AlGaZnO4 (space group Imma)
functional: PBEsol
heat of formation: -2.31 eV atom⁻¹

HfReSi (space group P-62m)
functional: MACE-MPA-0 (machine-learned potential)
heat of formation: -0.78 eV atom⁻¹

orthorhombic PtSi (space group Pnma)
functional: PET-OMat-S (machine-learned potential)
heat of formation: -0.67 eV atom⁻¹
expt.: formation enthalpy = -120 kJ/mol (298.15 K)

Fe4AlGeO8 (space group F-43m)
functional: PBEsol
heat of formation: -1.58 eV atom⁻¹

spinel CdAl2O4
functional: MACE-MPA-0 (machine-learned potential)
heat of formation: -2.58 eV atom⁻¹
expt.: formation enthalpy = -1917 kJ/mol (298 K, Kubaschewski's thermochemical tables)

Mg5ZnO6 (space group C2/m)
functional: SevenNet-l3i5 (machine-learned potential)
heat of formation: -2.47 eV atom⁻¹

Zn5S3SeTe (space group Imm2)
functional: PET-OMat-S (machine-learned potential)
heat of formation: -0.70 eV atom⁻¹

SnSi4C3Ge2 (space group I-4m2)
functional: PET-OMat-S (machine-learned potential)
heat of formation: 0.38 eV atom⁻¹

Hf2Zr4C3N3 (space group C2/m)
functional: PBE
heat of formation: -1.40 eV atom⁻¹

Hf3TaSSe7 (space group Cm)
functional: PBE+D3(BJ)
heat of formation: -1.22 eV atom⁻¹

CdSnHg2TeS3 (space group I4/mmm)
functional: PBE
heat of formation: -0.19 eV atom⁻¹

Mo4S3Se2Te3 (space group Cm)
functional: PBE+D3(BJ)
heat of formation: -0.64 eV atom⁻¹

ThSi2-type BaGe2 (space group I4_1/amd)
functional: PET-MAD-S 1.6 (machine-learned potential)
heat of formation: -0.59 eV atom⁻¹

FeCo3 (space group P2/m)
functional: LDA
remark: doubtful: it includes the strain energy of another functional's geometry
heat of formation: 0.04 eV atom⁻¹

Ag5Cl3IBr (space group Imm2)
functional: PET-OMAD-S (machine-learned potential)
heat of formation: -0.37 eV atom⁻¹

Y2Sc2InN5 (space group I4/mmm)
functional: PET-OMat-S (machine-learned potential)
heat of formation: -1.39 eV atom⁻¹

Cd2Zn6S6TeSe (space group Pm)
functional: BLYP+D3
heat of formation: -0.85 eV atom⁻¹

ordered W0.5Mo0.5Te2 (space group Pm)
functional: PET-OMat-S (machine-learned potential)
remark: doubtful: it includes the strain energy of another functional's geometry
heat of formation: -0.16 eV atom⁻¹

ZnCdTi2O6 (space group R3)
functional: PBEsol
heat of formation: -2.42 eV atom⁻¹

RbGa3 (space group I-4m2)
functional: PET-OMat-S (machine-learned potential)
heat of formation: -0.16 eV atom⁻¹

Hf2ZrC3 (space group P-3m1)
functional: PBE
heat of formation: -0.98 eV atom⁻¹

LaSi2NbO8 (space group I-4m2)
functional: optB88-vdW
remark: doubtful: it includes the strain energy of another functional's geometry
heat of formation: -2.99 eV atom⁻¹

Bi2Sb2SeTe5 (space group Cm)
functional: PBE+D3(BJ)
heat of formation: -0.20 eV atom⁻¹

Ba2SrCaNb4O12 (space group I4/mmm)
functional: r2SCAN
heat of formation: -3.13 eV atom⁻¹